DFT results

formula  space group  case  theory  remark  result  measured
CrPS4  C2/m  atomically thin sheet, 2-layer slab  rev-vdW-DF2  -  cleavage energy 0.32 J/m2  -
Sr2Ca2SiGe  Pmn2_1  (100) face, thickness t = 9.8 Å  MS2  doubtful: it includes the strain energy of another functional's geometry  surface energy 0.79 J/m2  -
bcc Ta  -  -  DFT (PBEsol)  -  volume 17.7 Å³/atom  volume = 18.01 Å³/atom (diffraction)
ScVC2  R-3m  (11-20) surface, 9.2 Å film  DFT (PBE)  -  density of states within about 0.2 eV of the Fermi level 0.274 states/eV per atom  -